HSE06 gives Cu2GaAlTe4 (I-42m, No. 121) a calculated smallest direct gap of 1.17 eV, a calculated band gap with SOC of 0.85 eV and a calculated Eg^dir (with SOC) of 0.94 eV. In experiments on Cu2GaAlTe4 (alloy, I-42d), the band gap is 1.45 eV (nanostructure) and the band gap is 1.65 eV (film, optical absorption).
HSE06 predicts that Sr3GeO5 (P-43m, No. 215) has a calculated smallest direct gap of 3.84 eV and a calculated band gap with SOC of 3.84 eV.
HSE06 predicts that BaEuAsI (R3m) has a calculated smallest direct gap of 1.33 eV.
HSE06 predicts that CsRbCdGe (Amm2, No. 38) has a calculated smallest direct gap of 0.48 eV and a calculated band gap with SOC of 0.48 eV.